Within HSE06+D3, an isolated sheet of CaOBr in #12 (number of layers: 2) is found to have a calculated E$_{gap}$ of 4.8 eV.

Within HSE06, Lu$_2$TlF$_7$ in #65 is found to have a calculated E$_{gap}$ of 6.6 eV.

Within HSEsol, the (100) facet of InSnBi in #107 (slab thickness = 5.4 Å) is found to have a calculated E$_{gap}$ of 0.0 eV.

A (110) surface slab of Pd$_3$Te (around 14 angstroms thick, outermost palladium swapped out for zirconium) was studied in HSE06, where its calculated E$_{gap}$ equals 0.0 eV.

Sr$_2$Ta$_2$O$_7$ in #12 was studied in r²SCAN+D3(BJ), where its calculated E$_{gap}$ equals 5.1 eV. Experiment gives Sr2Ta2O7 (Cmcm) a band gap of 4.6 eV (powder).

Cu$_2$NiGeO$_5$ in #12 was studied in r2SCAN, where its calculated E$_{gap}$ equals 0.4 eV.

The (100) facet of BaCa$_2$Au$_2$ in #139 (slab thickness = 7.2 Å) was studied in r²SCAN+SOC, where its calculated E$_{gap}$ equals 0.0 eV.

The (11$\bar{2}$0) facet of LaZrSbO$_6$ in #149 (slab thickness = 5.4 Å) was studied in HSE06, where its calculated E$_{gap}$ equals 4.3 eV.

Within HSE06, the (001) facet of Sr$_8$Ag in #139 (slab thickness = 6.6 Å) is found to have a calculated E$_{gap}$ of 0.0 eV.

Pd$_3$Au$_3$Ag$_3$In$_5$Sn in #146 was studied in HISS, where its calculated E$_{gap}$ equals 0.0 eV.

Within HSE06, the (10$\bar{1}$0) facet of K$_2$HfH$_6$ in #189 (slab thickness = 10.9 Å) is found to have a calculated E$_{gap}$ of 3.9 eV.

The (110) facet of MoMn$_2$Al in #123 (slab thickness = 8.3 Å) was studied in vdW-DF-C09, where its calculated E$_{gap}$ equals 0.0 eV.

Within r²SCAN+rVV10, Sc2Sb2SeS5 in Pm is found to have a calculated E$_{gap}$ of 0.9 eV.

A (11-20) film of W2Al (about 13 Å thick ({110} on the underlying cubic axes), with Pt for the outermost Al) was studied in HSE06, where its calculated E$_{gap}$ equals 0.0 eV.

Within r²SCAN+rVV10, the (110) facet of V$_4$MoMn$_5$ in #123 (slab thickness = 8.1 Å) is found to have a calculated E$_{gap}$ of 0.0 eV.

Within HSE06, MoW3Os2Te8 in P1 is found to have a calculated E$_{gap}$ of 0.8 eV.

Within PBEsol, ScNbO$_4$ in #30 is found to have a calculated E$_{gap}$ of 3.3 eV. In experiments on ScNbO4 (monoclinic wolframite-type, P2/c), the band gap is 4.8 eV (powder, UV-vis diffuse reflectance).

The (010) surface of Ti2ZnGe3 in Amm2 (5.5 Å film) was studied in HSE06, where its calculated E$_{gap}$ equals 0.0 eV.

The (001) facet of W$_2$RuSe$_4$ in #2 (slab thickness = 13.4 Å) was studied in GW (G₀W₀@r²SCAN), where its calculated E$_{gap}$ equals 1.1 eV.

The (100) facet of EuCuGa$_3$ in #107 (slab thickness = 4.2 Å) was studied in PBEsol (remark: not the ground state), where its calculated E$_{gap}$ equals 0.0 eV.

Within HSE06, the (001) surface of BiAlO3 in Pcca (19.6 Å film) is found to have a calculated E$_{gap}$ of 3.0 eV.

The (010) surface of Pb4SnSe4Te in Cm (8.7 Å film) was studied in HSE12s, where its calculated E$_{gap}$ equals 1.3 eV. Experimentally, bulk Pb4SnSe4Te (alloy, Fm-3m) has a band gap of 0.14 eV (300 K, handbook value).

Ti2TaNi2Al5 in P4/mbm was studied in AM05, where its calculated E$_{gap}$ equals 0.0 eV.

NbCoSi in #129 was studied in HSE06, where its calculated E$_{gap}$ equals 0.0 eV.